DFT results

Pb3Sn2SeTe4 (I4mm) was studied in AM05 (remark: doubtful: the gap is so narrow that the bands may be crossed or inverted), where its theoretical smallest direct gap equals 0.083 eV.

Within HSE06@PBE, a (1 0 0)-oriented surface of Li2GeO3 (Cmc2_1) (4.8 Å film) is found to have an electron affinity of 1.93 eV.

Within PBE, a (0 0 1)-oriented surface of FeSi-type OsSi (P2_13) (7.2 Å film) is found to have a surface energy of 2.52 J/m².

A neutral sulfur vacancy (V_S) (site 1 of 2) in ordered CdS0.5Te0.5 (R3m) (32-atom cell) was studied in PBE+D4 (remark: doubtful), where its theoretical widest gap near the Fermi level equals 0.305 eV.

Selenium substituting for iodine (Se_I) in tetragonal scheelite KO4I (1 in 4) was studied in optB88-vdW, where its net spin moment of the cell equals 1 μB and its largest spin moment on one atom equals 0.234 μB.

Within PET-OMat-S (machine-learned potential), ordered Ga0.8Al0.2As (Cm) is found to have a lowest optical phonon at the zone centre (negative if imaginary) of 67.27 cm⁻¹.

Bromine substituting for tellurium (Br_Te) (next to 3 Ge and 3 In) in GeIn2Te4 (R3m) (25% Br) was studied in r2SCAN, where its density of states within about 0.4 eV of the Fermi level equals 0.306 states/eV per atom.

A two-dimensional crystal of Sb2Se2Te (R3m) (1 layer) was studied in PBE+D3(BJ), where its cleavage energy equals 0.46 J/m².

A (1 0 0)-oriented surface of VW (Cmmm) (9.3 Å film) was studied in PBE, where its theoretical band gap equals 0.00 eV.

corundum-type In2O3 (R-3c) was studied in HSE03, where its theoretical widest gap near the Fermi level equals 2.508 eV and its theoretical gap between filled and empty levels equals 2.508 eV. When In2O3 (R-3c) is measured, the optical gap is 3.7 eV (corundum (α)).

Within PBE+D3, a sheet of BiSbSeTe2 (P2/m) (2 layers) is found to have an ionization potential of 4.99 eV.

Within PW91, a neutral niobium antisite on the nickel site (Nb_Ni) in NbNiSi (F-43m) (24-atom cell) (remark: doubtful) is found to have a density of states within about 0.4 eV of the Fermi level of 0.549 states/eV per atom.

Within PBEsol, a (1 0 0)-oriented surface of Co2NiSi6 (I4/mmm) (3.8 Å film) is found to have a work function of 4.79 eV.

monoclinic Ag2CO3 was studied in HSE06@PBE, where its theoretical smallest direct gap equals 2.595 eV.

A (10-10)-oriented slab of BaMg2 (about 11 Å thick, with In for the outermost Mg) was studied in PBEsol, where its mean distance to the nearest neighbour equals 3.305 Å, its height between the outermost atoms equals 9.536 Å and its distance from a replaced site to the nearest atom of the rest of the film equals 3.045 Å.

A (11-20) film of LaCuO2 (about 8 Å thick, with Y for the outermost La) was studied in PBE, where its theoretical band gap equals 2.23 eV.

Within optB88-vdW, a neutral copper antisite on the aluminum site (Cu_Al) (site 2 of 4) in CuAl7 (C2/m) (32-atom cell, Al-rich) (remark: doubtful: it includes the strain energy of another functional's geometry) is found to have a formation energy of -0.08 eV.

A neutral tungsten antisite on the tellurium site (W_Te) (next to 3 W) in ordered W0.5Mo0.5Te2 (P-6m2) (24-atom cell, from the pure elements) was studied in rev-vdW-DF2, where its formation energy equals 4.42 eV.

InGaSeTe (R3m) was studied in LDA, where its theoretical widest gap near the Fermi level equals 0.351 eV and its theoretical gap between filled and empty levels equals 0.351 eV.

YMnSi (P4/nmm) was studied in SevenNet-l3i5 (machine-learned potential), where its formation energy equals -0.61 eV per atom.

A (11-20)-oriented surface of CsSbF6 (R-3) (4.1 Å film) was studied in HSE06@PBE, where its ionization potential equals 11.16 eV.

Within PET-OMAD-S (machine-learned potential), Sb3Se8 (R-3) is found to have a bulk modulus of 41 GPa.

Within HSE06@PBE, ordered Cd0.25Zn0.75O (Cm) is found to have a theoretical band gap of 1.97 eV. In the lab, Cd0.25Zn0.75O (alloy, P63mc) shows a band gap of 2.46 eV (film, near-band-edge luminescence).

Within AM05, a sheet of In5GaTe6 is found to have a formation energy of -0.32 eV per atom.